Calculated properties

Q: What does GGA-PBE give for orthorhombic NbHfSi2 in Pmc21?
A: The E_form is -0.68 eV/atom.

Q: What does rVV10 give for trigonal Sn4MoS10 in P-3m1?
A: The E_form is -0.49 eV/atom.

Task: estimate the PET-OMat-S (machine-learned potential) result for monoclinic Al2Ga3InN6 in Cm.
Answer: E_form -0.70 eV/atom

Task: estimate the SCAN result for monoclinic VNb3O8 in C2/m (remark: doubtful: it includes the strain energy of another functional's geometry).
Answer: E_form -2.87 eV/atom

Q: What does GGA-PBEsol give for trigonal PtWTe4 in P-3m1?
A: The E_form is -0.05 eV/atom.

Task: estimate the PBE+D3(BJ) result for trigonal MoTaS4 in P-3m1.
Answer: E_form -1.07 eV/atom

Task: estimate the revPBE result for Bi2RuAlO6 in P4/mmm.
Answer: E_form -1.23 eV/atom

Q: What does GGA-PBEsol give for cubic ReLiO4 in Fd-3m?
A: The E_form is -1.89 eV/atom.
As measured, ReLiO4 (phase not stated) has a formation enthalpy of -253.4 kcal/mol, or -1.831 eV/atom (298 K).

Q: What does GGA-PBEsol give for rhombohedral Sn2Au3Co3 in R-3m?
A: The E_form is 0.13 eV/atom.

Q: What does GGA-PBE give for TiCo in R-3m?
A: The E_form is -0.08 eV/atom.
Experiment gives TiCo (Pm-3m) a formation enthalpy of -82.6 kJ/mol (298 K, direct synthesis calorimetry).

Task: estimate the PET-OMat-S (machine-learned potential) result for RhCo2Ni in Pmm2.
Answer: E_form 0.03 eV/atom

Q: What does r2SCAN+rVV10 give for tetragonal Bi2Al2Pb3BaO12 in I4mm?
A: The E_form is -1.83 eV/atom.

Q: What does GGA-PBE give for rhombohedral NbVLi2O6 in R3?
A: The E_form is -2.43 eV/atom.

Q: What does r²SCAN give for MoN in P63/mmc?
A: The E_form is -0.53 eV/atom.
Experimentally, MoN (phase not stated) has a formation enthalpy of -70 kJ/mol.

Q: What does PET-OMat-S (machine-learned potential) give for trigonal PbSn2SeTe2 in P3m1?
A: The E_form is -0.38 eV/atom.

Task: estimate the rev-vdW-DF2 result for a sheet of GeSb2Se2Te2.
Answer: E_form -0.11 eV/atom